{"compound": "hexagonal B9N9Zn2", "space_group": "P-62m, hexagonal", "system": "treated as non-magnetic", "method": "DFT-r2SCAN", "calculated band gap [eV]": 0.00}
{"compound": "cubic radium magnesium molybdenum oxide Ra2MgMoO6", "space_group": "Fm-3m, cubic", "method": "DFT-HSE06", "calculated band gap [eV]": 3.49}
{"compound": "monoclinic Ba2(SO4)2·H2O", "space_group": "P21/m, monoclinic", "method": "DFT-r2SCAN", "calculated band gap [eV]": 6.26}
{"compound": "tetragonal calcium silver nitride CaAgN", "space_group": "I4/mmm, tetragonal", "method": "DFT-r2SCAN", "calculated band gap [eV]": 0.09}
{"compound": "Pr2CuTaO6", "space_group": "P21/c", "method": "DFT-HSE06", "remark": "4f levels left out", "calculated band gap [eV]": 2.98}
{"compound": "orthorhombic manganese tin oxide Mn2SnO6", "space_group": "Pbcn, orthorhombic", "method": "DFT-HSE06", "calculated band gap [eV]": 3.06}
{"compound": "Na23AuSi12O36", "space_group": "P1", "method": "DFT-HSE06", "calculated band gap [eV]": 5.23}
{"compound": "tetragonal Ba3Si4Te", "space_group": "I4/mcm, tetragonal", "method": "DFT-HSE06", "calculated band gap [eV]": 1.28}
{"compound": "monoclinic hafnium trisulfide", "space_group": "P21/m, monoclinic", "method": "DFT-HSE06", "calculated band gap [eV]": 1.97, "measured": "optical gap 2.8 eV (ZrSe3 type, optical absorption)"}
{"compound": "NaGdGe30Te24Se8", "space_group": "R3m", "method": "r2SCAN+rVV10", "calculated band gap [eV]": 0.57}
{"compound": "triclinic lead bismuth vanadium oxide PbBi7V8O32", "space_group": "P1, triclinic", "method": "DFT-HSE06", "calculated band gap [eV]": 2.01}
{"compound": "monoclinic silver gold scandium oxide AgAuSc2O4", "space_group": "P2/m, monoclinic", "method": "DD-r2SCANH with spin-orbit coupling", "calculated band gap [eV]": 3.43}
{"compound": "trigonal hafnium gallium lead boride Hf3GaPb2B3", "space_group": "P321, trigonal", "method": "DFT-PBEsol", "calculated band gap [eV]": 0.00}
{"compound": "orthorhombic aluminium titanate", "space_group": "Amm2, orthorhombic", "method": "DFT-HSE06", "calculated band gap [eV]": 4.99}
{"compound": "monoclinic hafnium zirconium nitride Hf5Zr2N2", "space_group": "C2/m, monoclinic", "method": "DFT-r2SCAN", "calculated band gap [eV]": 0.00}
{"compound": "orthorhombic CsCuPo3Th", "space_group": "Cmcm, orthorhombic", "method": "r2SCAN+rVV10", "calculated band gap [eV]": 1.13}
{"compound": "Sn3GeO8", "space_group": "Immm", "method": "DFT-r2SCAN", "calculated band gap [eV]": 1.72}
{"compound": "orthorhombic ClGe5Sc4", "space_group": "Cmcm, orthorhombic", "method": "r2SCAN+rVV10", "calculated band gap [eV]": 0.00}
{"compound": "trigonal indium gallium antimonide InGa5Sb29", "space_group": "P3m1, trigonal", "method": "DFT-PBEsol", "calculated band gap [eV]": 0.00}
{"compound": "hexagonal ordered MoTe1.5S0.5", "space_group": "P63/mmc, hexagonal", "method": "DFT-HSE06", "calculated band gap [eV]": 1.11}
{"compound": "orthorhombic Be3S2Se", "space_group": "Cmc21, orthorhombic", "method": "DFT-HSE06", "calculated band gap [eV]": 4.40}
{"compound": "αII-vanadium oxyphosphate", "method": "DFT-HSE06", "calculated band gap [eV]": 3.65}
{"compound": "rhombohedral yttrium aluminum carbide YAl3C3", "space_group": "R3m, rhombohedral", "method": "DFT-HSE06", "calculated band gap [eV]": 0.76}
{"compound": "SrCaNCl", "space_group": "R3m", "method": "r2SCAN+rVV10", "calculated band gap [eV]": 2.36}
{"compound": "orthorhombic hafnium titanium oxide HfTi2O6", "space_group": "Pnma, orthorhombic", "method": "DFT-HSE06", "calculated band gap [eV]": 4.55}
{"compound": "monoclinic copper tungsten oxide Cu2WO4", "space_group": "C2, monoclinic", "method": "DFT-HSE06", "calculated band gap [eV]": 2.92, "measured": "Cu2WO4 (P1): band gap 1.97 eV (powder, diffuse reflectance)"}
{"compound": "monoclinic Ag2Al2S3Se", "space_group": "C2, monoclinic", "method": "DFT-HSE06", "calculated band gap [eV]": 2.90}
{"compound": "ReB2-type ruthenium diboride", "method": "DFT-r2SCAN", "calculated band gap [eV]": 0.00, "measured": "RuB2 (Pmmn): band gap 0 eV (a metal, no gap)"}
{"compound": "monoclinic Li2S2Se2SnZn", "space_group": "Pc, monoclinic", "method": "DFT-HSE06", "calculated band gap [eV]": 2.95}
{"compound": "Mg3Be4CdH16", "space_group": "P-4", "method": "DFT-HSE06", "calculated band gap [eV]": 5.03}
{"compound": "La2Be2O5", "space_group": "C2/c", "method": "DFT-HSE06", "calculated band gap [eV]": 5.67}
{"compound": "monoclinic Cd8Mg7P32Si16Sn", "space_group": "P2, monoclinic", "method": "r2SCANh", "calculated band gap [eV]": 0.75}